{"compound": "tetragonal Sc2HfIn3", "space_group": "P4/mmm, No. 123", "method": "DFT (r2SCAN)", "unit-cell edge length a [angstrom]": 3.165, "density ρ [g/cm³]": 7.760, "mean nearest-neighbour (NN) spacing [angstrom]": 3.122, "mean Hf–neighbor distance (12 nearest neighbors) [angstrom]": 3.134}
{"compound": "monoclinic HgCN2", "space_group": "P2_1/c, No. 14", "system": "uniaxially strained by +2.4% along [001]", "lab value": "HgCN2 (P21/c): a = 5.552 Å (diffraction by Liu et al., on the paper's own axes)", "method": "r2SCAN+rVV10", "unit-cell edge length a [angstrom]": 5.502, "b-axis lattice constant [angstrom]": 6.974, "cell length c [angstrom]": 6.886, "density ρ [g/cm³]": 6.567, "mean nearest-neighbour (NN) spacing [angstrom]": 1.434, "shortest N–X distance (X in the first shell) [angstrom]": 1.187}
{"compound": "YAu2Si2", "space_group": "I4/mmm", "lab value": "a = 4.23, c = 10.18 Å (ThCr2Si2 type, X-ray powder diffraction)", "method": "DFT (PBEsol)", "unit-cell edge length a [angstrom]": 4.209, "cell length c [angstrom]": 10.15, "density ρ [g/cm³]": 9.953, "mean nearest-neighbour (NN) spacing [angstrom]": 2.563}
{"compound": "ilmenite ZnSnO3", "system": "-3% (0001) biaxial strain", "lab value": "unstrained ZnSnO3 (R-3): a = 5.284, c = 14.091 Å (powder, X-ray diffraction)", "method": "DFT (r2SCAN)", "unit-cell edge length a [angstrom]": 5.140, "cell length c [angstrom]": 14.46, "density ρ [g/cm³]": 6.990, "mean nearest-neighbour (NN) spacing [angstrom]": 2.007, "shortest Sn–X distance (X in the first shell) [angstrom]": 2.012, "first-shell Sn bond distance (max.) [angstrom]": 2.103}
{"compound": "monoclinic ordered Hf0.5Ti0.5Te2", "space_group": "P2/m, No. 10", "system": "at 6 gigapascals", "lab value": "Hf0.5Ti0.5Te2 (P2/m): c = 6.578 Å (X-ray diffraction, on the paper's own axes)", "method": "r2SCAN+D3(BJ)", "unit-cell edge length a [angstrom]": 6.247, "b-axis lattice constant [angstrom]": 3.730, "cell length c [angstrom]": 6.489, "density ρ [g/cm³]": 8.090, "mean nearest-neighbour (NN) spacing [angstrom]": 2.748, "shortest Ti–X distance (X in the first shell) [angstrom]": 2.730}
{"compound": "orthorhombic YRhIn2", "space_group": "Cmcm, No. 63", "system": "+0.8% (100) biaxial strain", "method": "DFT (r2SCAN)", "unit-cell edge length a [angstrom]": 4.339, "b-axis lattice constant [angstrom]": 10.26, "cell length c [angstrom]": 7.827, "density ρ [g/cm³]": 8.037, "mean nearest-neighbour (NN) spacing [angstrom]": 2.795, "shortest Y–X distance (X in the first shell) [angstrom]": 2.915}
{"compound": "monoclinic Sc3In3Ga2N8", "space_group": "P2/m, No. 10", "system": "+1.2% (010) biaxial strain", "method": "DFT (r2SCAN)", "unit-cell edge length a [angstrom]": 5.547, "b-axis lattice constant [angstrom]": 6.332, "cell length c [angstrom]": 5.611, "density ρ [g/cm³]": 6.548, "mean nearest-neighbour (NN) spacing [angstrom]": 2.217, "shortest Sc–X distance (X in the first shell) [angstrom]": 2.211}
{"compound": "tetragonal TaVMoRu", "space_group": "P4mm, No. 99", "method": "DFT (r2SCAN)", "unit-cell edge length a [angstrom]": 3.109, "cell length c [angstrom]": 6.227, "density ρ [g/cm³]": 11.83, "mean nearest-neighbour (NN) spacing [angstrom]": 2.663, "shortest V–X distance (X in the first shell) [angstrom]": 2.624, "first-shell V bond distance (max.) [angstrom]": 2.695}